DFT results

formula & symmetry & system & functional & result & expt. \\
\hline
Fe$_{3}$Mg$_{5}$H$_{20}$ & I-4, tetragonal & - & the RPA on the volume (on r2SCAN's orbitals) & V$_{0}$ (RPA) 6.96 Å³/atom & - \\
NiFeO$_{5}$P & Pnma, orthorhombic & - & r2SCAN+U & mean atomic volume 10.8 Å³/atom & volume 10.75 Å³/atom (diffraction) \\
BiWNb$_{6}$(101) surface & I4/mmm, tetragonal & - & r2SCAN & specific surface energy 1.84 J/m^2 & - \\
CaB$_{4}$O$_{7}$ (calcium tetraborate) & P4$_{1}$2$_{1}$2, tetragonal & - & HSE06 & magnetic moment 0.00 μB per atom & - \\
Nb$_{4}$B & R-3m, rhombohedral & - & r2SCAN & magnetic moment 0.00 μB per atom & - \\
Hf2Mn4Zn3C3 & Cmcm & double counting: fixed, bands: r2scan, kelvin: 600 & r2SCAN+DMFT at 600 K with a fixed double counting, paramagnetic & DMFT gap in the paramagnetic phase 0.0 eV; maximum persistent local magnetic moment along one axis in the paramagnetic state (DMFT) 0.77 μ_B; maximum instantaneous local moment along a single axis (DMFT) 2.09 μ_B & - \\
TiSiB & Pmmm, orthorhombic & - & r2SCAN & magnetic moment 0.00 μB per atom & - \\
Sn$_{2}$ZnV$_{2}$ & Pm, monoclinic & - & r2SCAN & volumetric mass density 6.64 g/cc; energy above the convex hull of competing phases 90 meV atom⁻¹; cohesive energy of the solid 3.49 eV per atom; total density of states (TDOS) at E$_{F}$ 0.28 per eV per atom & - \\
4H-strontium manganite & P6$_{3}$/mmc, hexagonal & - & r2SCAN+U & volumetric mass density 5.42 g/cc; energy above the convex hull of competing phases -30 meV atom⁻¹ & - \\
ordered GeTe$_{0.5}$Se$_{0.5}$ & R-3m, rhombohedral & - & r2SCAN+rVV10 & formation energy from the elements -0.08 eV per atom & - \\
VNi$_{2}$Ge & P6$_{3}$/mmc, hexagonal & - & PBEsol & calculated band gap 0.00 eV & - \\
UAgSmO$_{5}$ & P-1, triclinic & - & r2SCAN & mean atomic volume 14.9 Å³/atom & - \\